Calculations on W$_4$SiC$_3$ (space group Fmm2) with PBEsol yield an E$_{form}$ of 0.12 eV atom⁻¹.
Calculations on Cu$_2$BaO$_2$ (space group I4$_1$/amd) (+4.5% shear strain between [100] and [001]) with PBEsol yield a theoretical direct band gap of 1.210 eV.
Calculations on PbAtI (space group Cm) with r2SCAN+rVV10 yield a reciprocal of the direction-averaged inverse hole effective mass of 0.699 m₀, an ω$_{max}$(Γ) of the simulation cell of 119.5 cm^-1 and an E$_{mix}$ (ref. PbAt$_2$ and PbI$_2$, both P63mc) of 0.385 meV atom⁻¹.
With r2SCAN, we obtain for ZrAlB4 (space group Pmmm) (1 + 1 superlattice) an intrinsic resistivity at 300 K of 10.1 μΩ cm.
Calculations on Pd$_2$LaMg$_2$ (space group Fmmm) with HSE03 yield a density of states within about 0.4 eV of the Fermi energy of 0.452 states/eV per atom.
Calculations on ordered Ba$_{0.5}$Sr$_{0.25}$Ca$_{0.25}$ (space group Cmm2) with optB88-vdW yield a cell volume per atom of 52.1 Å³ per atom.
With HISS, we obtain for HgNiYGe$_2$ (space group I$\bar{4}$m2) a lowest zone-centre optic mode frequency (negative when imaginary) of 40.46 cm^-1.
With rSCAN, we obtain for TiRh2 (space group Cmmm) a density of states within about 0.2 eV of the Fermi energy of 0.643 states/eV per atom.
With HSEsol, we obtain for ordered Sn$_{0.875}$Si$_{0.125}$ (space group R3m) (+0.75% biaxial strain in the (11-20) plane) a density of states within about 0.2 eV of the Fermi energy of 0.030 states/eV per atom, a strain energy per atom of 1.175 meV atom⁻¹ and a direction-averaged in-plane stress σ$_{ip}$ (positive for tension) of 0.781 GPa.
Calculations on V3C2N (space group Immm) with r2SCAN yield a cell volume per atom of 8.8 Å³ per atom.
With r2SCAN+D3(BJ)-ATM, we obtain for SnCa$_2$S$_4$ (space group Pbam) a cell volume per atom of 22.5 Å³ per atom.
Calculations on pyrite-type SiN$_2$ with LDA yield a cell volume per atom of 7.2 Å³ per atom.
With r2SCAN+rVV10, we obtain for HgMgLi$_2$N$_2$ (space group R3m) (remark: doubtful: it includes the strain energy of another functional's geometry) an E$_{form}$ of -0.28 eV atom⁻¹.
With LDA, we obtain for NaCa2TaO5 (space group Immm) a CBM effective mass of 1.48 m₀.
Calculations on Ga$_3$AlPBi$_3$ (space group Pmm2) with r2SCAN yield a density of states within about 0.4 eV of the Fermi energy of 0.050 states/eV per atom.
Calculations on tetragonal SrTiO3 (space group I4/mcm) with r2SCAN yield a cell volume per atom of 11.9 Å³ per atom. As measured, it has a volume of 11.84 Å³/atom (diffraction).
With PBEsol+DMFT, we obtain for wolframite-type nickel molybdate (space group P2/c) (-3% biaxial strain in the (001) plane, other dimensions held) (remark: not the ground state) a long-time d-shell moment in the paramagnet (maximum over sites) of 1.796 μ_B and a max. d-shell μ$_{inst}$ of 1.860 μ_B.
With TPSS, we obtain for SnSiAs2 (space group I-42d) a density of states within about 0.2 eV of the Fermi energy of 0.088 states/eV per atom.
With vdW-DF-cx, we obtain for BaPt3 (space group R-3m) an E$_{form}$ of -0.56 eV atom⁻¹.
With PBEsol, we obtain for Ni3Ga2Al (space group P-3m1) an intrinsic resistivity at 300 K of 8.8 μΩ cm.
Calculations on SnPbBa$_2$Se$_3$S (space group Pm) with PET-OMat-S (machine-learned potential) (remark: without LO-TO splitting) yield a highest optical phonon frequency at Γ of 183 cm^-1.
Calculations on Ti$_2$MgC (space group R$\bar{3}$m) with r2SCAN+SOC yield an E$_{form}$ of -0.59 eV atom⁻¹.
With MS0, we obtain for ordered InSb$_{0.75}$As$_{0.25}$ (space group P3m1) a cell volume per atom of 33.3 Å³ per atom.
Calculations on Zn4S3Te (space group P-4m2) with r2SCAN yield a theoretical E$_g$ of 1.59 eV.